Calculated properties

Compound; Symmetry; Method; Average volume per atom [A^3/atom]; experiment
Ru2CoBa3O9; P-3m1, No. 164; r2SCAN+U; 13.1; -
MnGeOS; Pbca, No. 61; r²SCAN; 17.0; -
Pb2RaBr6; P-31m, No. 162; r2SCAN+rVV10; 40.0; -
Zn6Hf2Mg; P6/mmm, No. 191; r²SCAN; 16.5; -
AuRb5P2; P6_3/mmc, No. 194; r2SCAN+rVV10; 35.4; -
Hf3Co2NiGa3; P-62m; r²SCAN; 15.1; -
In4MgCa; Immm, No. 71; r²SCAN; 26.2; -
GaZn2Sr3; P4/mmm, No. 123; r²SCAN; 29.3; -
Rb2GeOSeS; C2/m, No. 12; r2SCAN+rVV10; 28.2; -
BiBa4SbN; I4mm, No. 107; r2SCAN+rVV10; 36.8; -
UBaS3; Imma, No. 74; r2SCAN+rVV10; 28.2; UBaS3 (Pnma): volume = 27.70 Å³/atom (100 K, diffraction)
Y3CaSr4Te8; R-3m, No. 166; r2SCAN+rVV10; 32.7; -
CoVTe2; Cmce; r2SCAN+rVV10; 22.3; -
Pt12Mg3Ge; P4/mmm, No. 123; r²SCAN; 15.2; -
Au2K2P2Se6; C2/m, No. 12; r2SCAN+rVV10; 26.6; -
NpMg2Na3S6; C2/m, No. 12; r²SCAN; 20.6; -
alpha-PbO2-type CaCl2; -; r2SCAN+rVV10; 27.2; CaCl2 (Pnnm): volume = 28.09 Å³/atom (diffraction)
IrNi4Co3; C2/m, No. 12; r²SCAN; 11.2; -
Al4NiFe2; I4/mmm, No. 139; r²SCAN; 13.5; -
Ga4Ag8Y; I4/mmm, No. 139; r²SCAN; 17.6; -
OsRaO3; P6_3/mmc, No. 194; r²SCAN; 14.3; -
Ga4Ir3NiLa2; P-4m2, No. 115; r²SCAN; 18.6; -
NiMn2Si; I-4m2, No. 119; r²SCAN; 12.1; -
RhBa2Rb3O6; C2/m, No. 12; r²SCAN; 18.6; -
Cu2MgYSi2; P-3m1, No. 164; r²SCAN; 16.4; -
PbNa; I4_1/acd, No. 142; r²SCAN; 31.3; volume = 31.04 Å³/atom (diffraction)
Eu2Pb2O7 pyrochlore; -; r²SCAN; 14.2; -
Na2CrIr2S6; C2/m; r²SCAN; 19.3; -
NiLa3SiS7; P1, No. 1; r²SCAN; 22.6; -
Ir6MnTi5; Immm, No. 71; r²SCAN; 14.8; -
Zn4Cu8Ca; I4/mmm, No. 139; r²SCAN; 13.7; -
Rh2FeAl; Fm-3m; r²SCAN; 13.3; -